formula  space group  system  experiment  functional  V/N [Å³/atom]
Mg3Hf2TiIr3Al3  Imm2  -  -  PBEsol  15.7
SnTiO3  P2_1/m  +1.2% biaxial strain in the (010) plane  -  rVV10  15.2
AgGaSe2O8  C2/m  -  -  GAM  14.5
TaTiAu8  Cmmm  -  -  r²SCAN  17.4
Sb2O2Se  I4/mmm  -  -  BEEF-vdW  17.7
RuTiCN  Amm2  -  -  HSE06  9.7
MgSiO3  R32  at 8 GPa  MgSiO3 (Pbca) at ambient pressure: volume = 10.39 Å³/atom (diffraction)  SCAN  8.3
tetragonal SnO  -  -  volume = 17.48 Å³/atom (diffraction)  rVV10  18.7